First-principles data

β-FeB, nonmagnetic calculation; PBE; a 5.218 Å; cell length b 3.101 Å; lattice parameter c 3.908 Å; crystal density 7.001 g/cc; mean nearest-neighbour (NN) spacing 1.968 Å [lab value: FeB (Pnma): a = 5.493 Å (polycrystal, XRD, on the paper's own axes), density 6.71 g/cm³ (X-ray density)]
rhombohedral Sc2InGa2N5 (R-3m, no. 166); PBE; hole eff. mass (directional harmonic avg.) 0.693 m_e
Ni4GeSi3 (Pm), -1.6% biaxial strain in the (001) plane; PBE; density of states N(E) averaged over approximately EF ± 0.2 eV 0.316 states/eV per atom; energy difference ΔE with respect to the unstrained lattice 5.436 meV atom⁻¹; ⟨σ∥⟩ (tension positive) -4.343 GPa
rock salt TiC (Fm-3m, no. 225); PBEsol (remark: without LO-TO splitting); highest-frequency Γ mode without LO–TO splitting 541 cm^-1
ScGaY2N4 (P-42m); PBEsol; crystal density 4.769 g/cc; mean nearest-neighbour (NN) spacing 2.086 Å; a 5.021 Å; lattice parameter c 4.814 Å; average Y-site bond length (4 nearest neighbors) 2.230 Å
Al4SbPAs2 (Pm), -2% biaxial strain in the (001) plane; PBEsol (remark: without LO-TO splitting); highest-frequency Γ mode without LO–TO splitting 411 cm^-1
trigonal CaMg2AsBi (P3m1, no. 156); PW91 (remark: doubtful: it includes the strain energy of another functional's geometry); heat of formation -0.73 eV per atom
trigonal AuInSe2 (P3m1, no. 156); PBE+D3(BJ)+SOC; density of states N(E) averaged over approximately EF ± 0.2 eV 0.201 states/eV per atom; mean Fermi velocity ⟨vF⟩ 2.972 10⁵ m/s
MoSe2, sheet; LDA; minimum optical phonon frequency ω_min at the Γ point (imaginary modes negative) 170.2 cm^-1
cubic ZrOS (F-43m, no. 216); TASK; computed electronic band gap 1.98 eV
trigonal Be2SbI (P3m1, no. 156); PET-OMat-S+D3(BJ) (machine-learned potential); V/N 23.9 Å³/atom
rhombohedral HfNb2VC4 (R3m, no. 160), (0001)-plane biaxial strain: -1%; MACE-MPA-0 (machine-learned potential); energy difference ΔE with respect to the unstrained lattice 3.799 meV atom⁻¹; ⟨σ∥⟩ (tension positive) -5.552 GPa
orthorhombic NaAuTe (Cmcm, no. 63), in the AgAuTe lattice; PBEsol; minimum optical phonon frequency ω_min at the Γ point (imaginary modes negative) -39.10 cm^-1
InAlN2 (P3m1), -1% biaxial strain in the (11-20) plane; PBEsol (remark: without LO-TO splitting); highest-frequency Γ mode without LO–TO splitting 721 cm^-1
WZ InP; PBE+D3(BJ); V/N 25.8 Å³/atom [lab value: InP (F-43m): volume 25.41 Å³/atom (diffraction)]
hexagonal WMoTe4 (P-6m2, no. 187); LDA; heat of formation -0.22 eV per atom
L11 NiCu (R-3m, no. 166); LAK (remark: doubtful); magnetic moment 0.28 μ_B/atom
trigonal PdNiSn2 (P-3m1, no. 164); revTPSS (remark: doubtful: it includes the strain energy of another functional's geometry); heat of formation -0.43 eV per atom
L12 MnPt3; PBE (remark: doubtful); Debye temperature from elastic constants 304.8 K
CuMgO2, 2D sheet, in the SnMgO2 lattice; PBE; magnetic moment 0.25 μ_B/atom
tetragonal La2RuAlO6 (P4/mmm, no. 123), P = 5 GPa; PBEsol; density of states N(E) averaged over approximately EF ± 0.2 eV 0.346 states/eV per atom; spin polarization around the Fermi energy -9.95 %; maximum spin magnetic moment on a single atom 0.199 μ_B
InGaAsP (Pmm2); HSE06; computed electronic band gap 0.65 eV
rock salt InSe (Fm-3m, no. 225); PBE; crystal density 6.186 g/cc; mean nearest-neighbour (NN) spacing 2.963 Å; a 5.926 Å; average Se-site bond length (6 nearest neighbors) 2.963 Å [lab value: InSe (phase not stated): density 5.55 g/cm³]
rhombohedral InAlP2 (R3m, no. 160), -1.2% strain applied along the [11-20] axis; LDA; V/N 22.2 Å³/atom